DFT results

Ag3CuHg2S8Si2 [P1] by PET-OMat-S (machine-learned potential) → volume 22.1 Å³/atom
Ta2Ti [P63/mmc] by PET-OMat-S (machine-learned potential) → volume 18.1 Å³/atom
Ni2Sc2Si [C2/c] by MACE-MPA-0 (machine-learned potential) → volume 15.4 Å³/atom
O4TiZr [P-421m] by MACE-MPA-0 (machine-learned potential) → volume 12.0 Å³/atom
Br6MgMn [P-1] by DFT-r2SCAN → volume 26.3 Å³/atom
Nb2Ni6Ta5 [R-3m] by PET-OMat-S (machine-learned potential) → volume 14.5 Å³/atom
CdI2 [P-3m1] by rVV10 → volume 36.6 Å³/atom [lab value: CdI2 (P3m1): volume = 35.47 Å³/atom (diffraction)]
GeSe2 [P3121] by OFR2 → volume 26.1 Å³/atom
Rh4Sc [I4/m] by DFT-PBEsol → volume 14.4 Å³/atom
HfPd2Sr [P4/mmm] by MACE-MPA-0 (machine-learned potential) → volume 22.0 Å³/atom
AuIn2Yb [Cmcm] by DFT-PBEsol → volume 22.6 Å³/atom [lab value: volume = 23.16 Å³/atom (diffraction)]
CoCu3Mn2Ni2 [Fmmm] by BEEF-vdW → volume 12.1 Å³/atom
CsPbInBrCl5 [P1] by DFT-PBEsol → volume 36.5 Å³/atom
NiRu3ScY [R3m] by DFT-PBEsol → volume 15.9 Å³/atom
N2TiZr2 [C2/m] by DFT-r2SCAN → volume 13.5 Å³/atom
SSb2Te2 [P2/m] by PET-OMAD-S+D3(BJ) (machine-learned potential) → volume 27.2 Å³/atom
Ca2InPd4Sn [P-3m1] by DFT-r2SCAN → volume 20.6 Å³/atom
Co2PtTe6 [P-31m] by DFT-r2SCAN → volume 24.2 Å³/atom
AgAlAuHgSc4 [C2/m] by DFT-PBEsol → volume 19.6 Å³/atom
Cs3FH2 [I4/mmm] by DFT-r2SCAN → volume 30.1 Å³/atom
AsNb2Ta [I-4] by PET-OMAD-S (machine-learned potential) → volume 17.0 Å³/atom
Co4Ga6ScTi [Amm2] by DFT-HSE06 → volume 14.1 Å³/atom
PSb2Y3 [C2/m] by DFT-PBEsol → volume 26.2 Å³/atom
Zr4CuAs [P4/mcc] by DFT-PBEsol → volume 18.9 Å³/atom